Au2 In1 [Fd-3m]
functional: optB88-vdW
E$_{form}$: -0.04 eV/atom

BeTe (beryllium telluride) [P-3m1]
functional: rVV10
remark: without LO-TO splitting
top zone-centre optical mode: 454 cm⁻¹
experimental value: BeTe (F-43m): highest zone-centre phonon 461 cm⁻¹ (film, Raman scattering)

2H-niobium disulfide [P6$_3$/mmc], under uniaxial strain of +2% in the [11-20] direction
functional: HISS
theoretical VBM–CBM gap: 0.00 eV
experimental value: unstrained NbS2 (P63/mmc): band gap 0 eV (a metal, no gap)

C15 TaCo$_2$
functional: SevenNet-0 (machine-learned potential)
volume per atom: 12.7 Å3/atom
experimental value: volume 12.59 Å³/atom (diffraction)

Cu5 Sr1 [F-43m]
functional: GGA-PBEsol
wavenumber of the lowest-lying optical phonon at the Brillouin zone centre (negative if imaginary): 66.04 cm⁻¹

Ag1 Sn1 Ti6 [P-6m2]
functional: PET-OMat-S (machine-learned potential)
Voigt–Reuss–Hill shear modulus: 48.53 GPa
polycrystalline Young's modulus (Hill): 127.3 GPa
elastic modulus C$_{11}$: 179.5 GPa
elastic modulus C$_{12}$: 87.31 GPa
elastic modulus C$_{13}$: 71.14 GPa
elastic modulus C$_{33}$: 196.8 GPa

Au2 Ba1 Rh1 [R-3m]
functional: HSE06 hybrid DFT
D(E) averaged from about 0.2 eV below to about 0.2 eV above E$_F$: 0.445 states/eV per atom
mean Fermi velocity ⟨v$_F$⟩: 6.536 10⁵ m/s

Hg3 S1 Se1 Te1 [Cc]
functional: HSE06 hybrid DFT
mixing energy relative to Hg$_3$SSe$_2$ and Hg$_3$STe$_2$ in the Cc structure: 3.334 meV per atom